Computed values

With HSE, we obtain for ZnAlPSe (R3m) a calculated least direct gap of 3.07 eV, a density of 3.88 g/cm³ and an energy above competing phases of 18 meV/atom.
With r²SCAN, we obtain for a (20-21) slab of NaLi<sub>3</sub>Sr<sub>2</sub>Cd<sub>12</sub> (P-6m2) a surface energy of 0.6 J/m2.
Calculations on AgGaOS (P2<sub>1</sub>/c) with HSE yield an energy of formation of -1.0 eV/atom.
Calculations on CoHf2N2 (I4/mmm) (compare: mixture) with GGA-PBEsol yield a band gap in PBEsol of 0.00 eV.
With r²SCAN, we obtain for MgZr<sub>8</sub> (C2/m) a bulk modulus of 87 GPa.
With r²SCAN, we obtain for cubic perovskite PbHfO<sub>3</sub> a calculated band gap of 2.9 eV. In the lab, PbHfO3 (perovskite, Pbam) shows a band gap of 3.4 eV (optical measurement).
Calculations on Na4SiO4 (P-1) with r²SCAN yield an energy of formation of -2.3 eV/atom. In experiments on it, the formation enthalpy is -490.3 kcal/mol (single crystal, 298 K).
Calculations on Rb<sub>2</sub>PdCl<sub>3</sub>F (Amm2) with optB86b-vdW yield a density of 3.46 g/cm³ and an energy above competing phases of 4 meV/atom.
Calculations on CdIn<sub>2</sub>GeAs<sub>4</sub> (I-42m) with r2SCAN with spin-orbit coupling yield an inversion energy by r2SCAN (negative if inverted) of 0.09 eV.
Calculations on ThNiAl (P-62m) with r²SCAN yield a shear modulus of 50 GPa and a Young's modulus of 130 GPa.
Calculations on CsPbI<sub>3</sub> (Pnma) with DD-RSH-CAM with spin-orbit coupling yield a calculated excess of the least direct gap over the band gap by DD-RSH-CAM of 0.05 eV.
Calculations on MoCu<sub>4</sub>Si<sub>3</sub> (P4/mmm) with r²SCAN yield a net moment of 0.0 μB/atom.
Calculations on kiddcreekite Cu<sub>6</sub>SnWS<sub>8</sub> with r²SCAN yield a density of 4.95 g/cm³, an energy above competing phases of -20 meV/atom and a cohesive energy of 4.13 eV/atom. Experiment gives Cu6SnWS8 (F-43m) a density of 4.917 g/cm³ (cubic, calculated from X-ray cell).
Calculations on ZrIn (P4/mmm) with r²SCAN yield a density of 7.80 g/cm³, an energy above competing phases of -35 meV/atom and a states at Fermi level of 0.58 per eV per atom.
Calculations on SrIn<sub>2</sub>Se<sub>4</sub> (Fddd) with r2SCANh (remark: without LO-TO splitting) yield a top optical phonon of 252 cm-1.
With r2SCAN+rVV10, we obtain for Y<sub>3</sub>GaS<sub>6</sub> (Cmc2<sub>1</sub>) a net moment of 0.0 μB/atom.